alpha-TeO2 (P41212): theory against experiment

Grüneisen parameter at 300 K. Calculations give 0.81 with DFT (r2SCAN). In the lab it is 0.9 (295 K, from thermal expansion and heat capacity) and 0.873 (tetragonal, 293 K, thermodynamic, from measured expansion, bulk modulus and heat capacity).

Volume. Calculations give 13.73 Å³/atom with DFT (LDA), 14.44 Å³/atom with vdW-DF-cx, 14.76 Å³/atom with rev-vdW-DF2, 15.3 Å³/atom with PBE0, 14.57 Å³/atom with r2SCAN+rVV10, 14.43 Å³/atom with HSEsol, 14.68 Å³/atom with r2SCAN+D3, 14.42 Å³/atom with DFT-PBEsol, 14.97 Å³/atom with AM05, 14.68 Å³/atom with optB86b-vdW, 14.72 Å³/atom with revPBE+D3, 15.74 Å³/atom with DFT-PBE, 14.87 Å³/atom with MS2 and 15.06 Å³/atom with DFT (r2SCAN). Experiment gives 14.66 Å³/atom (diffraction) and 14.70 Å³/atom (diffraction).

Lattice constant c. Calculations give 7.963 Å with RPBE, 7.526 Å with AM05, 7.448 Å with DFT-PBEsol, 7.711 Å with r2SCANh, 7.482 Å with vdW-DF-cx, 7.534 Å with rev-vdW-DF2, 7.374 Å with DFT (LDA), 7.718 Å with PBE0, 7.701 Å with DFT (r2SCAN), 7.528 Å with optB86b-vdW, 7.628 Å with DFT-PBE, 7.686 Å with hybrid DFT (HSE06), 7.812 Å with BLYP and 7.731 Å with r2SCAN0. Experiment gives 7.613 Å (paratellurite, tetragonal), 7.613 Å (powder X-ray diffraction) and 7.626 Å (paratellurite, single crystal).

Density. Calculations give 5.86 g/cm³ with DFT (r2SCAN), 6 g/cm³ with r2SCAN+D4, 5.75 g/cm³ with hybrid DFT (HSE06), 6.06 g/cm³ with r2SCAN+U+rVV10, 6.125 g/cm³ with DFT-PBEsol, 5.612 g/cm³ with DFT-PBE, 5.86 g/cm³ with r2SCAN+U, 6.06 g/cm³ with r2SCAN+rVV10, 6.17 g/cm³ with HSE06+D3 and 6.12 g/cm³ with HSEsol. Experiment gives 6 g/cm³ (paratellurite, 293 K), 6.018 g/cm³ (paratellurite, X-ray), 5.9 g/cm³ and 5.99 g/cm³ (tetragonal, 298 K, X-ray density).

Lattice constant a. Calculations give 4.821 Å with DFT-PBEsol, 4.802 Å with r2SCAN+D3, 4.743 Å with DFT (LDA), 4.845 Å with DFT (r2SCAN), 4.832 Å with SCAN, 4.877 Å with PBE0, 4.889 Å with LAK, 4.868 Å with hybrid DFT (HSE06), 4.766 Å with HSE06+D3, 4.849 Å with rev-vdW-DF2, 4.787 Å with r2SCAN+rVV10, 5.152 Å with BLYP, 4.976 Å with DFT-PBE and 4.813 Å with vdW-DF-cx. Experiment gives 4.81 Å (paratellurite, tetragonal) and 4.812 Å (α (paratellurite), Guinier X-ray powder diffraction).

Transverse speed of sound. Calculations give 1.86 km/s with DFT (r2SCAN). Measurements give 0.617 km/s (slow shear mode), 616 m/s, or 0.616 km/s (paratellurite, single crystal, slow shear mode, minimum over propagation directions) and 0.62 km/s (slow shear wave).

C44. Calculations give 29.68 GPa with MACE-MPA-0 (machine-learned potential), 30.65 GPa with DFT-PBEsol and 26.6 GPa with DFT (r2SCAN). In the lab it is 26.5 GPa (tetragonal, single crystal, 298 K), 27 GPa (paratellurite, single crystal, 293 K) and 26.68 GPa (tetragonal, single crystal, 298 K).

Band gap. Calculations give 2.86 eV with vdW-DF-cx, 4.08 eV with TASK, on the r2SCAN structure, 2.87 eV with DFT (LDA), 4.57 eV with PBE0@PBE, 3.43 eV with DFT (r2SCAN), 4.08 eV with TASK, 3.84 eV with PBEsol with ACBN0's U's, on the r2SCAN structure, 4.15 eV with hybrid DFT (HSE06), 2.88 eV with optB86b-vdW, 4.87 eV with PBE0, 2.97 eV with TM, 3.91 eV with GW (G0W0@PBE), 4.56 eV with GW (G0W0@r2SCAN) and 4.06 eV with HSE06, corrected for spin-orbit coupling. Experiment gives 3.5 eV (optical gap).

Electronic dielectric constant. Calculations give 6.026 with DFT-PBEsol, 4.86 with r2SCAN with independent particles and HSE06's gap, 5.122 with r2SCAN+D3(BJ), 4.44 with HSE06 with independent particles, by independent particles on HSE06's bands, 5.13 with BLYP, 5.008 with r2SCAN+D3(BJ)-ATM, 4.86 with r2SCAN shifted to the HSE06 gap, 4.86 with r2SCAN with independent particles and HSE06's gap, on the r2SCAN structure, 4.54 with PBE0, 5.475 with DFT (LDA), 5.02 with revPBE, 5.01 with DFT (r2SCAN), 5.51 with DFT-PBE and 4.55 with hybrid DFT (HSE06). Experiment gives 5.38 (alpha, tetragonal paratellurite, single crystal, along c, 300 K, FT-IR reflectance).

Formation energy. Calculations give -1.056 eV/atom with DFT (r2SCAN), -1.076 eV/atom with DFT-PBEsol, -1.292 eV/atom with DFT (LDA), -1.029 eV/atom with r2SCANh, -0.996 eV/atom with HSE06+D3, -1.156 eV/atom with r2SCAN+U+rVV10, -0.941 eV/atom with PBE0, -0.976 eV/atom with DFT-PBE, -1.121 eV/atom with r2SCAN+rVV10, -0.964 eV/atom with revPBE+D3, -0.933 eV/atom with hybrid DFT (HSE06), -1.212 eV/atom with MACE-MPA-0 (machine-learned potential), -0.913 eV/atom with HSE06, corrected for spin-orbit coupling and -1.109 eV/atom with rev-vdW-DF2. In the lab it is -322.4 kJ/mol, or -1.114 eV/atom (formation enthalpy, 298 K), -322.7 kJ/mol, or -1.115 eV/atom (formation enthalpy, 298.15 K), -77.58 kcal/mol, or -1.121 eV/atom (formation enthalpy, 291 K) and -77.3 kcal/mol, or -1.12 eV/atom (formation enthalpy, 298 K).